{"formula": "TaPt2", "sg": "Immm", "xc": "PET-OMat-S (machine-learned potential)", "remark": "without LO-TO splitting", "highest-frequency Γ mode without LO–TO splitting [1/cm]": 166}
{"formula": "Co2NiMoO6", "sg": "R3", "xc": "SevenNet-0 (machine-learned potential)", "remark": "without LO-TO splitting", "highest-frequency Γ mode without LO–TO splitting [1/cm]": 724}
{"formula": "SnSb2O6", "sg": "C2/c", "xc": "PET-OMat-S (machine-learned potential)", "remark": "without LO-TO splitting", "highest-frequency Γ mode without LO–TO splitting [1/cm]": 754}
{"formula": "Hf2MnIr2NiAl2", "sg": "P-4m2", "xc": "r²SCAN", "remark": "without LO-TO splitting", "highest-frequency Γ mode without LO–TO splitting [1/cm]": 325}
{"formula": "Au2CoSn", "sg": "Fm-3m", "xc": "PBEsol", "remark": "not the ground state; without LO-TO splitting", "highest-frequency Γ mode without LO–TO splitting [1/cm]": 140}
{"formula": "Sc2AuAl", "sg": "P4/mmm", "xc": "PBEsol", "remark": "without LO-TO splitting", "highest-frequency Γ mode without LO–TO splitting [1/cm]": 263}
{"formula": "Mn6PtPd", "sg": "Fm-3m", "xc": "PET-OMat-S (machine-learned potential)", "remark": "without LO-TO splitting", "highest-frequency Γ mode without LO–TO splitting [1/cm]": 240}
{"formula": "ordered Ge1.5Si1.5C2", "sg": "R3m", "xc": "SevenNet-l3i5 (machine-learned potential)", "remark": "without LO-TO splitting", "highest-frequency Γ mode without LO–TO splitting [1/cm]": 1032}
{"formula": "Na2Li2RhO4", "sg": "C2/m", "xc": "PET-OMat-S (machine-learned potential)", "remark": "without LO-TO splitting", "highest-frequency Γ mode without LO–TO splitting [1/cm]": 591}
{"formula": "Na2YAsO4", "sg": "P2/m", "xc": "PBEsol", "remark": "without LO-TO splitting", "highest-frequency Γ mode without LO–TO splitting [1/cm]": 507}
{"formula": "Au2CdSiSe2Te2", "sg": "Fmm2", "xc": "PBEsol", "remark": "without LO-TO splitting", "highest-frequency Γ mode without LO–TO splitting [1/cm]": 349}
{"formula": "C26H10F4S4", "sg": "P21/c", "case": "at p = 2 GPa", "xc": "HSE06+D3(BJ)", "remark": "doubtful: the cell isn't fully relaxed; without LO-TO splitting", "highest-frequency Γ mode without LO–TO splitting [1/cm]": 3290}
{"formula": "Zn2GeO4", "sg": "R-3", "case": "-2% uniaxial strain along [0001]", "experimental value": "unstrained Zn2GeO4 (R-3): highest zone-centre phonon 802 cm⁻¹ (micro-Raman)", "xc": "PBEsol", "remark": "without LO-TO splitting", "highest-frequency Γ mode without LO–TO splitting [1/cm]": 776}
{"formula": "CrFeRhGe", "sg": "F-43m", "xc": "PBEsol", "remark": "without LO-TO splitting", "highest-frequency Γ mode without LO–TO splitting [1/cm]": 230}
{"formula": "NiAgCu2Al6", "sg": "P3m1", "xc": "EAM (force field)", "remark": "without LO-TO splitting", "highest-frequency Γ mode without LO–TO splitting [1/cm]": 304}
{"formula": "NdSCl", "sg": "P4/nmm", "xc": "r²SCAN", "remark": "without LO-TO splitting", "highest-frequency Γ mode without LO–TO splitting [1/cm]": 300}
{"formula": "CdZn6Te7", "sg": "R3m", "xc": "MACE-MPA-0 (machine-learned potential)", "remark": "without LO-TO splitting", "highest-frequency Γ mode without LO–TO splitting [1/cm]": 180}
{"formula": "Sr2LuNbO6", "sg": "C2/m", "xc": "MACE-MPA-0 (machine-learned potential)", "remark": "without LO-TO splitting", "highest-frequency Γ mode without LO–TO splitting [1/cm]": 751}
{"formula": "RePd5Ge", "sg": "P4/mmm", "xc": "PET-OMat-S (machine-learned potential)", "remark": "without LO-TO splitting", "highest-frequency Γ mode without LO–TO splitting [1/cm]": 235}
{"formula": "Ca2Pd3AgIn4", "sg": "P-4m2", "xc": "MACE-MPA-0 (machine-learned potential)", "remark": "without LO-TO splitting", "highest-frequency Γ mode without LO–TO splitting [1/cm]": 176}
{"formula": "B6NP4As", "sg": "P3m1", "xc": "PET-MAD-S 1.6 (machine-learned potential)", "remark": "without LO-TO splitting", "highest-frequency Γ mode without LO–TO splitting [1/cm]": 964}
{"formula": "LuMn6Se8", "sg": "Fm-3m", "xc": "r²SCAN", "remark": "not the ground state; without LO-TO splitting", "highest-frequency Γ mode without LO–TO splitting [1/cm]": 223}
{"formula": "Ti2Co3NiSi4", "sg": "C222", "xc": "PBEsol", "remark": "without LO-TO splitting", "highest-frequency Γ mode without LO–TO splitting [1/cm]": 561}
{"formula": "B2 NpSe", "xc": "r²SCAN", "remark": "doubtful; without LO-TO splitting", "highest-frequency Γ mode without LO–TO splitting [1/cm]": 118}